Calculated properties

[rev-vdW-DF2] Bi10Te3 (space group R-3m, no. 166): volume = 35.3 Å³ per atom
[r2SCAN] Nb4Al3 (space group I4/mmm, no. 139), (001) in-plane biaxial strain of +3%: volume = 18.0 Å³ per atom
[r2SCAN] V6MoFe (space group Cmmm, no. 65): volume = 13.0 Å³ per atom
[r2SCAN] Nb5CN4 (space group R-3m, no. 166), at 20 gigapascals: volume = 10.3 Å³ per atom
[rMS-RPBEl] Ta3MoN2 (space group P3m1, no. 156), (0001) in-plane biaxial strain of +3%: volume = 13.5 Å³ per atom
[r2SCAN] Ag4CuAuBi2Te8 (space group I-4m2): volume = 29.0 Å³ per atom
[r2SCAN] Tb2O3 (terbium sesquioxide) (space group P-3m1, no. 164): volume = 14.0 Å³ per atom [observed: Tb2O3 (C2/m): volume 14.19 Å³/atom (diffraction)]
[MACE-MPA-0+D3(BJ) (machine-learned potential)] SrCuInS3 (space group Cmcm, no. 63), -0.5% uniaxial strain parallel to [001]: volume = 20.1 Å³ per atom